* Gd1 Na1 Pd14 S16 (#5), (121) facet: DFT (r2SCAN) (remark: perhaps lowered by a distortion) surface formation energy 0.87 J/m²
* Ca1 F48 Mg7 Pb1 Si7 (#146), (02-21) facet: DFT (r2SCAN) (remark: may be polar) surface formation energy 0.87 J/m²
* Be3 Ge1 N5 P1 (#5): DFT (r2SCAN) D_calc 4.00 g cm⁻³, energy above the convex hull of competing phases 18 meV atom⁻¹, atomization energy per atom 5.25 eV atom⁻¹
* As28 K1 Sc29 Te14 Zr6 (#147): DFT (r2SCAN) shear modulus 17 GPa, Young's modulus E 41 GPa
* Cu3 O19 Pa7 (#176): DFT (r2SCAN) D_calc 8.00 g cm⁻³, energy above the convex hull of competing phases 39 meV atom⁻¹, atomization energy per atom 7.10 eV atom⁻¹
* Nb3 O20 V5 (#75): DFT (r2SCAN) optical dielectric constant calculated with r2SCAN 5.34
* Ga2 Te5 (#87): hybrid DFT (HSE06) computed minimum vertical gap between the valence and conduction bands 1.56 eV; vs experiment: Ga2 Te5 (I4/m): smallest direct gap 1.36 eV (film, optical absorption corrected for scattering)
* MgScSi2Te6 (R3): r2SCAN+rVV10 net spin moment 0.00 μB per atom
* Cs3 Sc8 Se16 Th3 (#166), (0001) facet: DFT (r2SCAN) electron work function 1.50 eV
* Sm9Fe8Ge12O48 (C2): DFT (r2SCAN) D_calc 5.93 g cm⁻³, energy above the convex hull of competing phases 34 meV atom⁻¹, electronic density of states at the Fermi level N(EF) 0.34 per eV per atom
* N1 Si1 (#58): DD-r2SCANH computed E_gap 3.33 eV
* TlMoS2 (P63/mmc): r2SCAN+rVV10 net spin moment 0.00 μB per atom